Simulation summary

Calculations on Ti2HfCN2 (space group #71) with MACE-MPA-0 (machine-learned potential) yield a mean atomic volume of 10.5 Å³/atom.

With LDA, we obtain for NbWMoReS8 (space group #25) a mean atomic volume of 16.9 Å³/atom.

Calculations on Ba2SrZrTi2O9 (space group #164) with rigid-ion Morse (force field) yield a mean atomic volume of 13.2 Å³/atom.

Calculations on TiV2H4 (space group I41/a) with PET-MAD-S 1.6 (machine-learned potential) yield a mean atomic volume of 7.4 Å³/atom.

Calculations on IrPtGe2 (space group #31) with SevenNet-0 (machine-learned potential) yield a mean atomic volume of 16.3 Å³/atom.

Calculations on PdNiGe2 (space group #31) with PET-OMat-S (machine-learned potential) yield a mean atomic volume of 15.2 Å³/atom.

With PET-OMat-S (machine-learned potential), we obtain for SnGe2STe2 (space group Cm) a mean atomic volume of 27.7 Å³/atom.

Calculations on wurtzite CdTe (space group P63mc) with r²SCAN yield a mean atomic volume of 35.3 Å³/atom. In experiments on CdTe (F-43m), the volume is 34.01 Å³/atom (diffraction).

Calculations on tantalum hemicarbide (space group #140) with r²SCAN yield a mean atomic volume of 12.9 Å³/atom. Experimentally, Ta2C (P-3m1) has a volume of 13.77 Å³/atom (293 K, diffraction).

Calculations on KBa3 (space group #225) with PET-MAD-S 1.6 (machine-learned potential) yield a mean atomic volume of 66.0 Å³/atom.

Calculations on ordered Hf0.5Zr0.5O2 (space group #11) with GGA-PBEsol yield a mean atomic volume of 11.0 Å³/atom.

With GGA-PBEsol, we obtain for ordered Mg0.4Cd0.4Hg0.2Te (space group #5) a mean atomic volume of 33.9 Å³/atom.